Calculated properties

We ran HSE06 hybrid DFT on Li2SrGeS4 [I-42m] and found that its energy of formation is -1.37 eV/atom.
We ran DFT (PBE) on Ga₂SiSe [I-42d, no. 122] and found that its energy of formation is -0.25 eV/atom.
When BaCeO3 [Pnma] is calculated with DFT (PBE), the energy of formation is -3.16 eV/atom. In the lab, it shows a formation enthalpy of -1688.6 kJ/mol (perovskite, powder, 298 K, solution calorimetry).
When rock-salt CoO [Fm-3m] is calculated with HSE06 hybrid DFT, the energy of formation is -1.46 eV/atom. In the lab, it shows a formation enthalpy of -237.9 kJ/mol.
We ran r2SCAN+rVV10 on NaBaN [P-1, no. 2] and found that its energy of formation is -0.42 eV/atom.
When EuAc₃O₄Se₂ [P3m1, no. 156] is calculated with r2SCAN meta-GGA, the energy of formation is -3.18 eV/atom.
When Hg₃SnF₆ [R-3, no. 148] is calculated with r2SCAN meta-GGA, the energy of formation is -1.91 eV/atom.
We ran r2SCAN+rVV10 on RbNi2AlO6 [P-31m] (no spin) and found that its energy of formation is -1.78 eV/atom.